compound  symmetry  system  functional  remark  result  experimental value
LiCuAl$_{2}$Se$_{2}$S$_{2}$  P$\bar{4}$  (2+2) SL  r2SCAN+D4  doubtful: it includes the strain energy of another functional's geometry  energy of formation -1.13 eV per atom  -
Ca2La2Zn2Al  R-3m  2 + 2 superlattice  PET-OMat-S (machine-learned potential)  -  elastic constant C44 5.11 GPa; highest zone-centre vibration of the computed cell 220.2 cm⁻¹; Poisson's ratio (Hill average) 0.346; longitudinal speed of sound in a polycrystal 3.198 km/s; transverse speed of sound in a polycrystal 1.552 km/s; elastic Debye temperature 169.5 K  -
ordered Y$_{3}$Ru$_{2}$Zn$_{0.5}$Cd$_{0.5}$  P4/mmm  (2+2) SL  PET-OMAD-S (machine-learned potential)  -  volume 20.4 Å³ per atom  -
MgHgCd2Se4  I-4  1 + 1 superlattice  rSCAN  -  volume 28.4 Å³ per atom  -
Fe$_{3}$AlSiGe  P4/mmm  (1+1) SL  HSE  doubtful: it includes the strain energy of another functional's geometry  energy of formation 0.23 eV per atom  -
Sc$_{2}$SeSF$_{2}$  P2$_{1}$/m  (2+2) SL  PET-MAD-S 1.6 (machine-learned potential)  -  bulk modulus 109 GPa  -
In$_{2}$Ag$_{3}$Au$_{3}$Sb$_{2}$  Pmm2  (1+1) SL  PET-OMAD-S (machine-learned potential)  doubtful: it relaxed to a cell whose proportions differ from the given one's by over 8%  volume 20.3 Å³ per atom  -
Ba$_{2}$BiSbO$_{6}$  Cm  (2+2) SL  GGA-PBEsol  -  volume 15.7 Å³ per atom  Ba2BiSbO6 (R-3): volume = 15.66 Å³/atom (diffraction)
Hf$_{3}$Nb$_{3}$Sn$_{2}$  R$\bar{3}$  (2+2) SL  GGA-PBEsol  -  energy of formation -0.25 eV per atom  -
ZrTa3AlSn  Aem2  1 + 1 superlattice  r²SCAN  -  volume 19.1 Å³ per atom  -
WIr2Pt2  P4/m  1 + 1 superlattice  r²SCAN  -  density of states within about 0.4 eV of the Fermi level 0.945 states/eV per atom  -
GdLuO$_{3}$  P$\bar{3}$m1  (2+2) SL  HSE  -  largest spin moment on one atom 6.841 μB  -